Computed values

ZnH2SBr2 (Cmc21) | DFT (r2SCAN) | E_g (r2SCAN, no SOC) 3.32 eV
Ca2GeO4 (Pnma) | DFT (r2SCAN) | E_g (r2SCAN, no SOC) 4.32 eV
CsTlSe (P4/nmm) | DFT (r2SCAN) | E_g (r2SCAN, no SOC) 1.30 eV
YVPt2Sn2 (Pmn2_1) | DFT (r2SCAN) | E_g (r2SCAN, no SOC) 0.41 eV
Ru3(CO)6Cl6·8H2O (P-1) | DFT (r2SCAN) | E_g (r2SCAN, no SOC) 0.95 eV
CsTl2SbBr6 (R3) | DFT (r2SCAN) | E_g (r2SCAN, no SOC) 3.08 eV
RaCaOsO6 (P312) | DFT (r2SCAN) | E_g (r2SCAN, no SOC) 1.49 eV
KLiHfCl6 (P-31c) | DFT (r2SCAN) | E_g (r2SCAN, no SOC) 4.83 eV
HgAs2S4 (C2/m) | DFT (r2SCAN) | E_g (r2SCAN, no SOC) 1.47 eV
LiMg6ScO8 (P4/mmm) | DFT (r2SCAN) | E_g (r2SCAN, no SOC) 4.69 eV
H6Si2O (P2_12_12_1) | DFT (r2SCAN) | E_g (r2SCAN, no SOC) 5.76 eV
Zn2SnO4 (Cmmm) | DFT (r2SCAN) | E_g (r2SCAN, no SOC) 1.33 eV
C8H12Cl2N4Zn (P-1) | DFT (r2SCAN) | E_g (r2SCAN, no SOC) 2.38 eV
Na3Ag3CdCl8 (R-3m) | DFT (r2SCAN) | E_g (r2SCAN, no SOC) 3.17 eV
RbKPoSe4 (Cm) | DFT (r2SCAN) | E_g (r2SCAN, no SOC) 1.03 eV
LiSr3Be3(BO3)3F4 (R3m) | DFT (r2SCAN) | E_g (r2SCAN, no SOC) 5.61 eV
ZrTi2Pt4Sb4 (I-42m) | DFT (r2SCAN) | E_g (r2SCAN, no SOC) 1.03 eV
Sr2CaAsCl3 (P4/mmm) | DFT (r2SCAN) | E_g (r2SCAN, no SOC) 1.89 eV
Ge3N4 (P31c) | DFT (r2SCAN) | E_g (r2SCAN, no SOC) 2.77 eV
FrRbH2 (P4/mmm) | DFT (r2SCAN) | E_g (r2SCAN, no SOC) 2.23 eV
C6H4BrNO2Pb (C2/c) | DFT (r2SCAN) | E_g (r2SCAN, no SOC) 2.93 eV
AgCu3Cl4 (I-42m) | DFT (r2SCAN) | E_g (r2SCAN, no SOC) 0.76 eV
Cd(HSO4)2 (P2_1/c) | DFT (r2SCAN) | E_g (r2SCAN, no SOC) 5.19 eV
ZrSnSe3 (C2/m) | DFT (r2SCAN) | E_g (r2SCAN, no SOC) 0.82 eV [experiment: ZrSnSe3 (orthorhombic needle-like phase, Pnma): band gap 1.07 eV (powder, diffuse reflectance)]